haydeeite (Cu3Mg(OH)6Cl2): theory against experiment

Curie temperature: calculated: r²SCAN+U+rVV10 6.7 K | expt.: 4.2 K
Lattice constant a: calculated: revPBE 6.409 Å; PBE 6.325 Å; r²SCAN 6.227 Å; HSE06 6.274 Å; PBE0 6.27 Å; PBEsol 6.205 Å; optB86b-vdW 6.242 Å; vdW-DF3-opt2 6.238 Å; r²SCAN+D4 6.205 Å; vdW-DF-cx 6.226 Å; LDA 6.1 Å; revTPSS 6.234 Å; r²SCAN0 6.222 Å; AM05 6.236 Å | expt.: 6.273 Å (293 K, diffraction)